Calculated properties

When antimony telluroiodide (SbTeI) in C2/m, No. 12 is calculated with rVV10, the formation enthalpy is -0.22 eV atom⁻¹. In experiments on it, the formation enthalpy is -55.9 kJ/mol (at 298 K, by electromotive force measurements).
We ran PET-OMATPES (a learned potential that was trained on r2SCAN), at its own relaxed structure and not DFT's on Mn5Si3-type Y₅Si₃ and found that its formation enthalpy is -0.79 eV atom⁻¹.
We ran r2SCANh on Zn₃In₂S₆ in P3m1, No. 156 and found that its formation enthalpy is -0.84 eV atom⁻¹.
When spinel ZnCr₂Se₄ is calculated with rev-vdW-DF2, the formation enthalpy is -0.57 eV atom⁻¹.